scheelite-type SrCrO4(001) slab, 9.2 Å thick layer by HSE06 -> calculated minimum direct band gap 4.004 eV
rhombohedral Sn3TeSe8 in #166, atomically thin sheet, 1-layer-thick film by PBEsol+D3 -> calculated minimum direct band gap 1.097 eV
BaSF in C2/m, (100) surface, 11.7 Å film by HSE12s -> calculated minimum direct band gap 2.923 eV [lab value: bulk BaSF (C2/m): band gap = 2.7 eV (optical reflectance)]
Sr2PdO3 in Immm, (001) surface, 12.7 Å film by HSE06@PBE -> calculated minimum direct band gap 2.206 eV
monoclinic SnGeO3 in #14, atomically thin sheet, 1-layer-thick film by HSEsol+SOC -> calculated minimum direct band gap 3.341 eV, directional harmonic mean hole mass ⟨1/mh*⟩⁻¹ 0.934 mₑ
trigonal CsAgSnCl6(11-20) slab in #149, 13.6 Å thick layer by HSE06 -> calculated minimum direct band gap 3.063 eV
tetragonal TlGaSe2(100) slab in #140, 4.0 Å thick layer by GW (G0W0@PBE) -> calculated minimum direct band gap 2.300 eV
tetragonal Tl2HgSiSe4 in #121 by HSE06 -> calculated minimum direct band gap 1.467 eV